Calculated properties

Compound, Symmetry, System, Theory, Remark, Result, observed
tetragonal MoNbN, No. 129, +1% biaxial strain in the (001) plane, DFT (r2SCAN), -, a-axis lattice constant 3.122 Å; lattice parameter c 7.752 Å; density 8.918 g/cm³; average nearest-neighbour interatomic distance 2.170 Å; shortest N nearest-neighbour distance 2.142 Å; longest N bond length in the first coordination shell 2.265 Å, "unstrained MoNbN (P4/nmm): a = 3.095, c = 7.799 Å"
LaAs2, P21/m, -, AM05, -, cell volume per atom 23.8 Å³ per atom, "LaAs2 (Cc): volume 24.90 Å³/atom (295 K, diffraction)"
CdZnIn4O8, R3m, +0.8% biaxial strain in the (0001) plane, AM05, -, computed Eg (direct) 0.473 eV, -
trigonal WSTe, No. 164, +2.4% biaxial strain in the (0001) plane, HSE06+D3(BJ), -, computed electronic band gap 0.60 eV, -
trigonal Al₂RuTi₃N₂, No. 156, -, HISS+SOC, -, computed electronic band gap 0.00 eV, -
cubic Rh₃Ti, No. 221, -1.5% uniaxial strain along [001], DFT (r2SCAN), -, lowest optical phonon frequency at Γ (imaginary shown as negative) 167.4 cm^-1, -
CdFe2SiP, I4mm, -, DFT (r2SCAN), -, cell volume per atom 13.5 Å³ per atom, -
Ge3La2S6, R3m, -, DFT-LDA, doubtful: it includes the strain energy of another functional's geometry, enthalpy of formation -1.00 eV/atom, -
hexagonal PtTiGe, No. 186, -, DFT (PBEsol), doubtful, Drude plasma energy ħω_p averaged over directions 2.187 eV; c-axis Drude plasma frequency 1.774 eV, -
tetragonal GaTlLi₂Se₄, No. 82, -, PET-OMAD-S+D3(BJ) (machine-learned potential), -, cell volume per atom 23.7 Å³ per atom, -
T′-phase CuLa₂O₄, -, +3% biaxial strain in the (110) plane, DFT (r2SCAN), without LO-TO splitting, top zone-centre optical mode 472 cm^-1, "unstrained CuLa2O4 (Cmce): highest zone-centre phonon 684 cm⁻¹ (10 K, infrared reflectance with Kramers-Kronig analysis)"
cubic RhNaRb₂F₆, No. 225, -, PET-OMat-S+D3(BJ) (machine-learned potential), without LO-TO splitting, top zone-centre optical mode 529 cm^-1, -
rhombohedral CrSbF₆, No. 148, +1.5% shear strain between [1-100] and [0001], DFT (PBEsol), -, highest spin moment of any atom 2.508 μ_B; E(ε) − E(0) 0.368 meV atom⁻¹; shear component of the stress tensor 0.523 GPa, -
rhombohedral SrBaI₂Cl₂, No. 160, -, DFT (r2SCAN), -, effective mass of electrons 0.81 m_e, -
orthorhombic Al₃CoFe₅Si₃, No. 44, -, MACE-MPA-0 (machine-learned potential), -, cell volume per atom 10.8 Å³ per atom, -
GaPbIO6, P312, +0.5% biaxial strain in the (0001) plane, SCAN, -, cell volume per atom 13.9 Å³ per atom, -
V3PdN, Pm-3m, -, PET-MAD-S 1.6 (machine-learned potential), without LO-TO splitting, top zone-centre optical mode 743 cm^-1, -
rhombohedral Zn₂AgLa, No. 166, -, hybrid DFT (HSE06), -, computed electronic band gap 0.00 eV, -
tetragonal Sn₂CaS₃, No. 139, -, DFT (PBEsol), -, elastic constant C44 17.70 GPa; Poisson's ratio νH in the Hill approximation 0.273; longitudinal wave speed cL in a polycrystal 4.852 km s⁻¹; polycrystalline shear wave velocity 2.711 km s⁻¹; Debye temperature derived from elastic moduli 314.0 K, -
SrAu, R-3m, -, hybrid DFT (HSE06), -, lowest optical phonon frequency at Γ (imaginary shown as negative) 39.18 cm^-1, -
orthorhombic PbCuSeTe, No. 26, on the lattice of SnPbSeTe, rVV10, -, computed electronic band gap 0.00 eV, -
tetragonal Rh₃WMg₂, No. 123, -, DFT (PBEsol), -, cell volume per atom 14.6 Å³ per atom, -
Ti6Mo3WAl2, I4mm, -, DFT (PBEsol), -, bulk modulus K 156 GPa, -
hexagonal ZnTi₃N, No. 194, -, DFT (r2SCAN), -, a-axis lattice constant 5.682 Å; lattice parameter c 4.878 Å; density 5.429 g/cm³; average nearest-neighbour interatomic distance 2.209 Å, -
tetragonal Zr₂N₂S, No. 139, -, mTASK, -, computed electronic band gap 2.14 eV, "Zr2N2S (P63/mmc): optical gap 2.9 eV (film, nanostructure, 99 nm, ellipsometry)"
monoclinic Cd₂SrRb₂S₄, No. 12, "+2% biaxial strain in the (001) plane, other dimensions held", r2SCAN+D3(BJ), -, E(ε) − E(0) 5.244 meV atom⁻¹; ⟨σ∥⟩ (tension positive) 1.421 GPa, -
rhombohedral Al₃WTi₂, No. 166, -, DFT (PBEsol), -, cell volume per atom 16.0 Å³ per atom, -
monoclinic In₂PAs, No. 11, -, hybrid DFT (HSE06), -, computed electronic band gap 0.94 eV, -
monoclinic Al₃CuIrRu, No. 10, -, DFT (PBEsol), -, bulk modulus K 149 GPa, -
tetragonal TiAg₂BeSe₄, No. 82, at 2 GPa, SevenNet-0 (machine-learned potential), -, cell volume per atom 23.2 Å³ per atom, -
hexagonal LuNaO₂, No. 194, at 6 GPa, N12, without LO-TO splitting, top zone-centre optical mode 537 cm^-1, -
Hf2CN, Pnnm, -, DFT-LDA, -, density of electronic states g(E) within roughly 0.2 eV on either side of the Fermi level 0.326 states/eV per atom, -